- monoclinic Al₃Ga₂BAs₆ (Cm), -1.2% isotropic strain within the (010) plane: HSE06 calculated smallest direct gap 1.275 eV
- monoclinic C₄H₆O₂ (P2₁/c), at a pressure of 6 GPa: GW (G0W0 from PBE) calculated smallest direct gap 7.984 eV
- trigonal GaIn₇Se₄S₄ (P3m1), at a pressure of 1 GPa: r2SCAN+D3(BJ) calculated smallest direct gap 0.977 eV
- GaS (R-3m): B3PW91 calculated smallest direct gap 2.969 eV; vs experiment: GaS (3-layer polytype, R-3m): band gap = 2.55 eV (film, room-temperature photoluminescence)
- trigonal Pb₃SeTe₂ (P-3m1): DSH calculated smallest direct gap 0.914 eV
- orthorhombic Ga₂CaSe₂Te₂ (Cccm), +1.2% isotropic strain within the (001) plane: B3LYP calculated smallest direct gap 2.230 eV
- CsKAs3 (Fmmm), on the lattice of CsKSb3: MS-PBEl calculated smallest direct gap 0.906 eV
- monoclinic C₁₈H₁₀Cl₂O₂S₂ (P2₁/c): DSH calculated smallest direct gap 2.832 eV
- C6H6INO (P21): r2SCAN+rVV10+SOC calculated smallest direct gap 3.717 eV
- monoclinic C₆N₆O₃ (P2₁/c), at a pressure of 6 GPa: TASK calculated smallest direct gap 4.010 eV
- tetragonal hafnium germanate (HfGeO₄) (I4₁/a): MS2 calculated smallest direct gap 4.753 eV
- triclinic C₃₄H₄₄ (P-1), at a pressure of 4.5 GPa: HISS calculated smallest direct gap 1.969 eV